Calculated properties

Crystal  Symmetry  System  Functional  Remark  Result  lab value
LiSb3O4I2  P1  -  hybrid DFT (HSE06)  -  computed band gap Eg 2.87 eV  -
Cs4SbP3  Pmmm  -  r2SCAN+rVV10  -  computed band gap Eg 0.45 eV  -
NbDySr2O6  P21/c  -  r2SCAN, at 0 K, by one route  -  spontaneous polarization 0.0 μC cm⁻²  -
CaN6  Ccce  gap: HSE06, wavelength: 546, thickness: 500  an independent-particle absorption spectrum (r2SCAN, shifted to HSE06's gap)  on HSE06's gap  absorption coefficient at 546 nm 0.00 per μm; photovoltaic efficiency limit for an absorber thickness of 500 nm 0.0 %; RI at 546 nm 1.97; birefringence Δn at 546 nm 1.019  -
Y4PbGe3O14  R-3m  -  DFT (r2SCAN)  -  energy separation between the highest and second-highest valence bands at the VBM k-point 0.34 eV; minimum energy separation to the next conduction band for states near the CBM 1.80 eV; minimum energy spacing between the highest and second-highest valence bands near the band edge 0.00 eV; absolute CBM offset between spin channels 0.00 eV; absolute VBM offset between spin channels 0.00 eV  -
NiAs-type MgS  -  -  DFT-LDA  -  absorption length at 30.4 nm (TDDFT) 643.6 nm; absorption length at 58.4 nm (TDDFT) 27.3 nm; reflectivity at 30.4 nm (TDDFT) 0.12 %; reflectivity at 58.4 nm (TDDFT) 6.4 %; optical penetration depth at 30.4 nm divided by that at 58.4 nm 23.6  -
NbHg3F6  P-31m  -  r2SCAN+rVV10  -  mass per unit volume 8.20 g cm⁻³; atomization energy per atom 3.77 eV per atom; electronic density of states at the Fermi level N(EF) 0.082 per eV per atom  -
Ta2Tl4Se11  P-1  -  DFT (r2SCAN)  -  ε_inf 8.83  -
CsLiI2  Cmc21  -  r2SCAN+rVV10  -  net magnetization 0.00 μB per atom  -
IrNaS2  P-3m1  -  hybrid DFT (HSE06)  -  computed band gap Eg 2.22 eV  -
Ga3Ir  Pnma  -  DFT (PBE)  -  formation energy -0.36 eV per atom  Ga3Ir (P42/mnm): formation enthalpy = -165 kJ/mol (298 K, direct synthesis calorimetry)
NiBa2O3  Immm  -  DFT (r2SCAN)  -  mass per unit volume 6.39 g cm⁻³; energy relative to competing phases 40 meV per atom; atomization energy per atom 5.13 eV per atom  -
BaNH  R3m  -  hybrid DFT (HSE06)  -  computed band gap Eg 2.47 eV  -
RbNa3Hg2  P6/mmm  -  DFT (r2SCAN)  -  volume per atom 34.4 Å³/atom  -
InMg2Sr  Cmcm  -  DFT (r2SCAN)  -  net magnetization 0.00 μB per atom  -
PdMo4Nb5  P4/mmm  wavelength: 633, thickness: 10  DFT (r2SCAN)  -  chroma √(a*² + b*²) 5; integrated solar absorptance A_sol of an optically flat surface 33 %; luminous transmittance in daylight (10 nm film) 17 %; energy width of the hyperbolic regime 0.00 eV; polarised reflectance contrast ΔR at 633 nm 3 points; mean absorption cross section per unit volume of a small sphere in water at wavelengths from 400 to 700 nm 11.2 μm² per μm³  -
SnNa2As2  P-4m2  -  r2SCAN+rVV10  -  volume per atom 24.6 Å³/atom  -
Hg2MoO4·H2O  Pbcn  -  DFT (r2SCAN)  -  net magnetization 0.00 μB per atom  -
InI  Cmcm  -  r2SCAN+rVV10  -  volume per atom 36.0 Å³/atom  volume = 37.35 Å³/atom (diffraction)
ZnHgLi2  F-43m  -  r2SCAN+rVV10  -  net magnetization 0.00 μB per atom  -
KCuZrSe3  Cmcm  -  hybrid DFT (HSE06)  -  computed lowest direct bandgap 1.00 eV  band gap = 0.9 eV (powder, diffuse reflectance)
HgCaOBr2  P21/m  -  DFT (r2SCAN)  -  volume per atom 25.4 Å³/atom  -
Al3MgB2  P3m1  -  DFT (r2SCAN)  -  volume per atom 13.2 Å³/atom  -
CuTe  F-43m  compare: structure  PBEsol against the same structure  -  ΔE (PBEsol) with respect to the trial's reported lower-lying structure 71 meV per atom  -